Calculated properties

PBE predicts that a Tl atom occupying a Cs lattice site in vacancy-ordered double perovskite cesium hexachlorotellurate(IV) (1 of 8 replaced) has a computed largest energy gap near the Fermi level of 2.718 eV and a computed energy gap between occupied and unoccupied states of 2.718 eV. Experiment gives undoped Cs2TeCl6 (Fm-3m) an optical gap of 3.15 eV (powder, 300 K, UV-vis absorption). AM05 gives neutral Al on the Ga site (site 3 of 4) in rhombohedral AlGa4As5 (R3m, #160) (40-atom supercell) a computed largest energy gap near the Fermi level of 0.698 eV and a computed energy gap between occupied and unoccupied states of 0.698 eV. In the lab, Al0.2Ga0.8As (alloy, F-43m) shows a band gap of 1.76 eV (film, low temperature, -400 mV bias, photocurrent onset). PBE predicts that a neutral Ti vacancy in Ba2TiO4 (I4/mmm) (35-atom cell) has a computed largest energy gap near the Fermi level of 2.643 eV and a computed energy gap between occupied and unoccupied states of 0.000 eV. PBE0@PBE predicts that a neutral O vacancy in ilmenite-type lithium metaniobate (R-3, #148) (40-atom supercell) has a computed largest energy gap near the Fermi level of 3.748 eV and a computed energy gap between occupied and unoccupied states of 2.628 eV. In experiments on undoped LiNbO3 (R3c), the optical gap is 3.68 eV (direct, stoichiometric composition). r²SCAN+rVV10 gives a neutral Sn vacancy (site 1 of 2) in monoclinic Sn2MgGeO4 (Pm, #6) (32-atom supercell) a computed largest energy gap near the Fermi level of 0.368 eV and a computed energy gap between occupied and unoccupied states of 0.215 eV. vdW-DF-cx gives Ti substituting for Sb in pyrargyrite Ag3SbS3 (R3c) (1 in 4) a computed largest energy gap near the Fermi level of 0.435 eV and a computed energy gap between occupied and unoccupied states of 0.357 eV. In the lab, undoped Ag3SbS3 (pyrargyrite, R3c) shows an optical gap of 1.93 eV (single crystal, 300 K, synthetic crystal, absorption edge). PBE gives a neutral N vacancy (site 3 of 4) in monoclinic AlSc5N6 (P2/m, #10) (24-atom supercell) a computed largest energy gap near the Fermi level of 0.390 eV and a computed energy gap between occupied and unoccupied states of 0.000 eV. RPBE predicts that rhombohedral TlNaO2 (R-3m, #166) has a computed largest energy gap near the Fermi level of 0.799 eV and a computed energy gap between occupied and unoccupied states of 0.799 eV.